{"compound": "copper aluminum chromium sulfide CuAlCr₄S₈", "space_group": "F-43m, #216", "system": "at 3 GPa", "expt.": "CuAlCr4S8 (F-43m) at ambient pressure: ordered moment 2.2 μB (for Cr, 2 K, powder neutron diffraction)", "method": "TASK", "largest spin moment on one atom [μB]": 3.040}
{"compound": "C₂FeLiO₆", "space_group": "R32, #155", "method": "DFT-PBE", "largest spin moment on one atom [μB]": 4.023}
{"compound": "strontium cerium aluminum oxide SrCeAlO₄", "space_group": "I4mm, #107", "method": "HSE03", "largest spin moment on one atom [μB]": 0.896}
{"compound": "lithium silver manganese fluoride LiAgMn₂F₆", "space_group": "P2₁/m, #11", "method": "DFT-r2SCAN", "largest spin moment on one atom [μB]": 4.610}
{"compound": "europium silver copper phosphide Eu₂AgCuP₂", "space_group": "P-6m2, #187", "method": "DFT-PBE", "largest spin moment on one atom [μB]": 6.995}
{"compound": "iron aluminum oxide FeAlO₃", "space_group": "R32, #155", "method": "PBEsol+U", "largest spin moment on one atom [μB]": 4.335}
{"compound": "lead chromium tin oxide PbCr₃Sn₄O₁₂", "space_group": "Im-3, #204", "method": "PBE+U", "largest spin moment on one atom [μB]": 3.740}
{"compound": "cesium cerium bromide Cs₃CeBr₆", "space_group": "Fm-3m, #225", "system": "at 1.5 GPa", "method": "DFT-r2SCAN", "largest spin moment on one atom [μB]": 0.995}
{"compound": "K2Mn9O19", "space_group": "C2/m", "method": "PBE+U", "largest spin moment on one atom [μB]": 3.490}
{"compound": "Cr2TlB2", "space_group": "Pnnm", "method": "DFT-PBE", "largest spin moment on one atom [μB]": 1.910}
{"compound": "Na2MnZnF6", "space_group": "P4/mmm", "method": "PBE+U", "largest spin moment on one atom [μB]": 4.650}
{"compound": "cesium rubidium iron fluoride Cs₂RbFe₂F₉", "space_group": "P6₃/mmc, #194", "method": "DFT-r2SCAN", "largest spin moment on one atom [μB]": 4.240}
{"compound": "CoF₆O₃V₂", "space_group": "C2, #5", "method": "PBE+U", "largest spin moment on one atom [μB]": 3.040}
{"compound": "MgCuVO4", "space_group": "Cmcm", "method": "DFT-r2SCAN", "largest spin moment on one atom [μB]": 0.000}
{"compound": "barium strontium manganese oxide BaSr₂MnO₅", "space_group": "I4/mcm, #140", "method": "PBE+U", "largest spin moment on one atom [μB]": 2.880}
{"compound": "niobium chromium rhodium carbide NbCr₃Rh₂C", "space_group": "I-42d, #122", "method": "DFT-PBE", "largest spin moment on one atom [μB]": 1.690}
{"compound": "Ca2CdCo3O6", "space_group": "Fmmm", "method": "PBE+U", "largest spin moment on one atom [μB]": 2.630}
{"compound": "manganese telluride MnTe", "space_group": "I-4m2, #119", "system": "at 6 GPa", "expt.": "MnTe (P63/mmc) at ambient pressure: ordered moment 4.35 μB (single crystal, for Mn, single-crystal neutron diffraction at 90 K)", "method": "DFT-r2SCAN", "largest spin moment on one atom [μB]": 4.128}
{"compound": "Mn2CoWO6", "space_group": "R3", "method": "DFT-r2SCAN", "largest spin moment on one atom [μB]": 4.480}
{"compound": "lead cobalt tungsten sulfide Pb₂CoWS₆", "space_group": "Fm-3m, #225", "system": "at 8 GPa", "method": "DFT-PBE", "largest spin moment on one atom [μB]": 0.838}
{"compound": "Eu4Ag3InAs4", "space_group": "P-6m2", "system": "at 1.5 GPa", "method": "DFT (LDA)", "largest spin moment on one atom [μB]": 6.559}
{"compound": "cadmium manganese sulfide CdMnS₂", "space_group": "Cm, #8", "system": "uniaxial strain ∥ [010]: -2.4%", "method": "DFT-PBEsol", "largest spin moment on one atom [μB]": 4.078, "energy relative to the unstrained cell [meV/atom]": 2.015, "uniaxial stress, positive in tension [GPa]": -1.174}
{"compound": "V5B4C2", "space_group": "Cmmm", "method": "DFT-PBE", "largest spin moment on one atom [μB]": 0.000}
{"compound": "Mn₂SeTe", "space_group": "P2/m, #10", "system": "uniaxial strain ∥ [001]: -3%", "method": "DFT-HSE06", "largest spin moment on one atom [μB]": 4.465}
{"compound": "cobalt fluoride CoF₂", "space_group": "P4₂/mnm, #136", "system": "sheared by +4.5% between the [100] and [001] axes", "expt.": "unstrained CoF2 (P42/mnm): ordered moment 2.57 μB (for Co, at a low temperature)", "method": "DFT-PBEsol", "largest spin moment on one atom [μB]": 2.683, "energy relative to the unstrained cell [meV/atom]": 2.664, "shear stress [GPa]": 1.676}
{"compound": "manganese gallium aluminum oxide MnGaAlO₄", "space_group": "Imma, #74", "method": "DFT-r2SCAN", "largest spin moment on one atom [μB]": 4.500}
{"compound": "cesium chromium oxide Cs₂Cr₆O₁₃", "space_group": "C2/m, #12", "method": "PBE+U", "largest spin moment on one atom [μB]": 2.630}
{"compound": "HgCoF4", "space_group": "Pbcn", "method": "PBE+U", "largest spin moment on one atom [μB]": 2.790}
{"compound": "cobalt zinc fluoride Co₃ZnF₈", "space_group": "P2/m, #10", "system": "uniaxial strain ∥ [010]: -1.5%", "method": "DFT-PBE", "largest spin moment on one atom [μB]": 2.705, "energy relative to the unstrained cell [meV/atom]": 1.069, "uniaxial stress, positive in tension [GPa]": -1.762}
{"compound": "Ni-Ga-Sn compound Ni₃GaSn", "space_group": "R-3m, #166", "method": "DFT-PBE", "largest spin moment on one atom [μB]": 0.000}
{"compound": "lithium bismuth cobalt oxide Li₂BiCoO₄", "space_group": "Cm, #8", "method": "PBE+U", "largest spin moment on one atom [μB]": 2.760}
{"compound": "Fe₂O₉P₂Rb₂", "space_group": "P-1, #2", "method": "PBE+U", "largest spin moment on one atom [μB]": 4.210}